Calculated properties

HSE06@PBE gives the (11-20) face of AlN (aluminum nitride) (4.7 Å film) an electron affinity of 2.96 eV. As measured, AlN (P63mc) has an electron affinity of 1.9 eV. r2SCAN+D3(BJ) predicts that a sheet of InSbSe3 (remark: doubtful) has an electron affinity of 5.05 eV. DFT (PBEsol) gives the (100) face of S3 Se1 Te1 Zn5 (No. 44) (5.9 Å film) an electron affinity of 3.76 eV. DFT (PBE) gives the (11-20) surface of In2GaPAs2 (P3m1) (6.3 Å film) an electron affinity of 4.48 eV. r2SCAN+rVV10 gives a 2D sheet of orthorhombic chromium(II) iodide (2 layers) an electron affinity of 4.42 eV. DFT (PBEsol) predicts that a 2D sheet of Bi1 Sb3 Se2 Te4 has an electron affinity of 4.44 eV. DFT (PBE) predicts that the (11-20) face of CuPt-ordered Ga2AsSb (No. 160) (8.5 Å film) has an electron affinity of 3.96 eV. DFT (PBE) predicts that the (001) face of NaLaO2 (sodium lanthanum oxide) (No. 141) (11.4 Å film) has an electron affinity of 1.04 eV. DFT (PBE) predicts that the (11-20) face of w-boron nitride (No. 186) (7.7 Å film) has an electron affinity of 2.67 eV. Measurements on BN (cubic, F-43m) find an electron affinity of -0.3 eV. DFT (LDA) gives the (11-20) face of Al1 As1 In2 P2 (No. 156) (6.2 Å film) an electron affinity of 4.74 eV. DFT (LDA) gives a sheet of MoSSe (P63mc) (3 layers) (remark: doubtful) an electron affinity of 3.70 eV. PBEsol+D3(BJ) gives the (001) surface of InSe (Pnnm) (10.3 Å film) an electron affinity of 4.82 eV. Experimentally, InSe (layered, R3m) has an electron affinity of 4.45 eV (few layers). DFT (LDA) gives a Sn-for-Sb substitution (SnSb) (site 2 of 2) in a sheet of Bi1 Br4 O4 Sb3 (1 in 6) (remark: doubtful) an electron affinity of 5.87 eV. HSE06@PBE predicts that the (100) surface of MgSiO3 (C2/m) (20.8 Å film) has an electron affinity of 3.01 eV. DFT (PBEsol) gives the (11-20) surface of InGa2AlSb4 (P3m1) (11.0 Å film) an electron affinity of 3.93 eV. DFT (r2SCAN) gives the (001) surface of TiO2 (Pnma) (18.0 Å film) an electron affinity of 3.81 eV. In the lab, TiO2 (rutile, P42/mnm) shows an electron affinity of 3.9 eV (approximate).